formula & space group & system & theory & atomic volume [Å³/atom] & measured \\
\hline
CuPt & C2, No. 5 & -1.2% isotropic strain within the (100) plane & EAM (force field) & 13 & - \\
B6As5Sb & Pm & -3% biaxial strain in the (100) plane & r2SCAN meta-GGA & 14 & - \\
In$_{9}$Ni$_{5}$Pd & P31m, No. 157 & - & DFT (PBEsol) & 18 & - \\
low-temperature orthorhombic CuLa$_{2}$O$_{4}$ & - & - & PET-MAD-S 1.6 (machine-learned potential) & 14 & volume = 13.58 Å³/atom (diffraction) \\